First-principles data

Compound & Symmetry & System & Functional & Remark & Result & lab value \\
\hline
WMoTe4 & P-6m2 & - & LDA & doubtful & hole effective mass (harmonic mean over directions) 0.438 m_e & - \\
Mo & P6/mmm & - & PET-OMat-S (machine-learned potential) & without LO-TO splitting & highest Γ-point phonon frequency 196 cm-1 & - \\
tetragonal LaFeSi & P4/nmm & - & r2SCAN & - & mean density of states in a window of roughly ±0.2 eV centred on EF 0.907 states/eV per atom & - \\
trigonal TiAsCl & P3m1 & - & r2SCAN+rVV10 & doubtful & electron band mass 5.28 m_e & - \\
cubic K3CrF6 & Fm-3m & - & AM05 & - & net magnetic moment μ 0.3 μB/atom & - \\
monoclinic ordered GaP0.5As0.5 & Cm & under uniaxial strain of -1.5% in the [100] direction & WC & - & atomic volume 22 Å³ per atom & - \\
TlSe-type thallium indium telluride & - & - & PET-OMat-S (machine-learned potential) & - & atomic volume 35 Å³ per atom & volume 32.38 Å³/atom (diffraction) \\
cubic SrTe2 & Pa-3 & - & PBE & - & atomic volume 42 Å³ per atom & - \\